tetragonal LaGa3Al4 [No. 123] by r²SCAN+D4 -> formation energy -0.29 eV per atom
monoclinic W4Mo [No. 12] by r2SCAN -> volume 15.9 Å³ per atom
orthorhombic TiAg [No. 51] by EAM (force field) (remark: without LO-TO splitting) -> highest zone-center phonon 244 cm⁻¹
tetragonal YTi2Al4 [No. 139] by TPSS -> density of states within about 0.2 eV of the Fermi level 1.007 states/eV per atom
monoclinic Rb2SrCd2S4 [No. 12], (001)-plane biaxial strain: -2% by r2SCAN -> volume 28.1 Å³ per atom
In2Ga2SbAs3 [P3m1] by SOGGA -> formation energy -0.14 eV per atom
Mo2BC [Amm2] by HSE06 (remark: without LO-TO splitting) -> highest zone-center phonon 609 cm⁻¹
Hf2PbN [P63/mmc] by LDA (VWN) -> density of states within about 0.2 eV of the Fermi level 0.423 states/eV per atom
monoclinic AuGeAs2 [No. 12] by r2SCAN (remark: without LO-TO splitting) -> highest zone-center phonon 254 cm⁻¹
rhombohedral TlInBi2S4 [No. 166], 1/1 SL by LDA -> volume 24.6 Å³ per atom
rhombohedral P by r2SCAN -> volume 16.1 Å³ per atom; vs experimental value: P (Cmce): volume 19.03 Å³/atom (293 K, diffraction)
cubic Pt6MgAl [No. 225] by r2SCAN -> lattice constant a 7.813 Å, density 17.01 g/cm³, mean distance to the nearest neighbour 2.762 Å
triclinic Si3GeS4Se4 [No. 1] by r²SCAN+D3(BJ) -> electron effective mass 0.91 electron masses
orthorhombic RbNa2F3 [No. 71] by PBEsol -> lattice constant a 3.633 Å, lattice constant b 4.535 Å, lattice constant c 11.73 Å, density 3.239 g/cm³, mean distance to the nearest neighbour 2.342 Å
Nb2GaC MAX phase, (10-10)-plane biaxial strain: +1.6% by GAM -> volume 14.6 Å³ per atom
Rb2CuAuC4 [Pmmm], at 1.5 GPa by HSE06 -> lowest optical phonon at the zone centre (negative if imaginary) 27.20 cm⁻¹